Calculated properties

Sr2ScRuO6 (R-3)
functional: mTASK
remark: not the ground state
max. atomic spin moment m_s: 2.184 μB
observed: Sr2ScRuO6 (P21/c): ordered moment = 1.97 μB (for Ru, 3 K, neutron powder diffraction)

CrLiRb2I6 (P-3m1, trigonal), (10-10) surface, 13.6 Å film
functional: DFT-LDA
max. atomic spin moment m_s: 2.944 μB

Bi2S3O12 (C2/c, monoclinic), germanium substitutional on bismuth, 1 in 4
functional: r²SCAN
remark: doubtful: differences from other cells or methods may come from unequal k-meshes, smearings or other settings
max. atomic spin moment m_s: 0.218 μB

AlMoSr4O8 (Cmmm, orthorhombic), neutral aluminum interstitial, 28-atom cell
functional: DFT-LDA
remark: doubtful: differences from other cells or methods may come from unequal k-meshes, smearings or other settings
max. atomic spin moment m_s: 1.807 μB

NaMoTl2F6 (Fm-3m)
functional: GGA-PBEsol
max. atomic spin moment m_s: 1.880 μB

MnLiNaS2 (P1, triclinic)
functional: WC
max. atomic spin moment m_s: 4.166 μB

MnGaAlO4 (Cmcm)
functional: GGA-PBEsol
remark: not the ground state
max. atomic spin moment m_s: 4.294 μB

Mn3Pb3P2TeO14 (P321, trigonal)
functional: r2SCAN+rVV10
remark: not the ground state
max. atomic spin moment m_s: 4.233 μB

FeNaCs2Cl6 double perovskite (Fm-3m, cubic), (110) surface, 14.5 Å film
functional: mBEEF
max. atomic spin moment m_s: 4.041 μB

MnCa2O4, film with its surfaces parallel to the (010) planes, about 14 Å thick (on the ordered crystal's own axes)
functional: PBEsol+U
max. atomic spin moment m_s: 3.147 μB

AgNCO (P21/m), Sb substituting for O, 1 in 8
functional: HSE06+D3(BJ)
remark: doubtful: the result may have an error that comes from the set-up or the analysis
max. atomic spin moment m_s: 0.131 μB

EuHBr (P4/nmm, tetragonal), (100) surface, 4.1 Å film
functional: HSE
max. atomic spin moment m_s: 6.724 μB

Fe3B7O13Cl (R3c, rhombohedral)
functional: PBEsol+SOC
max. atomic spin moment m_s: 3.580 μB
maximum absolute local orbital moment: 0.124 μB

GaCr2N (R3m, rhombohedral), (11-20) surface, 8.5 Å film
functional: GAM
remark: doubtful: differences from other cells or methods may come from unequal k-meshes, smearings or other settings
max. atomic spin moment m_s: 2.773 μB

USn3 (Pm-3m)
functional: r2SCAN+SOC
remark: not the ground state; doubtful
max. atomic spin moment m_s: 2.004 μB

IrRb4O4 (C2/m, monoclinic), (010) surface, 12.9 Å film
functional: GGA-PBEsol
remark: doubtful: two programs disagree under PBEsol
max. atomic spin moment m_s: 1.201 μB

VSr3N3 (Cmcm, orthorhombic), neutral vacancy on the nitrogen sublattice (site 1 of 2), 28-atom cell
functional: BLYP
remark: doubtful: differences from other cells or methods may come from unequal k-meshes, smearings or other settings
max. atomic spin moment m_s: 0.598 μB

CaMnF6 (C2/m), (100) surface, 7.8 Å film
functional: HSE
remark: doubtful: the result may have an error that comes from the set-up or the analysis
max. atomic spin moment m_s: 2.582 μB

K2PtCl6-type ZrRb2Cl6, neutral vacancy on the rubidium sublattice, 36-atom cell
functional: GGA-PBEsol
max. atomic spin moment m_s: 0.039 μB

β-Si3N4 (P63/m), Nb substituting for Si, 16.7% Nb
functional: r2SCAN-L
remark: doubtful: differences from other cells or methods may come from unequal k-meshes, smearings or other settings
max. atomic spin moment m_s: 0.154 μB

Gd2GeO5 (P2_1/c, monoclinic)
functional: PBEsol+U
max. atomic spin moment m_s: 6.850 μB

SnCa2O4 (Pbam, orthorhombic), sodium substitutional on tin, 1 in 4
functional: r²SCAN
remark: doubtful
max. atomic spin moment m_s: 0.712 μB

OsCl4 (Cmmm)
functional: rVV10
max. atomic spin moment m_s: 1.135 μB

Zn3V2O8 (Cmce), Hf substituting for V, 1 in 4
functional: mBJ
max. atomic spin moment m_s: 0.176 μB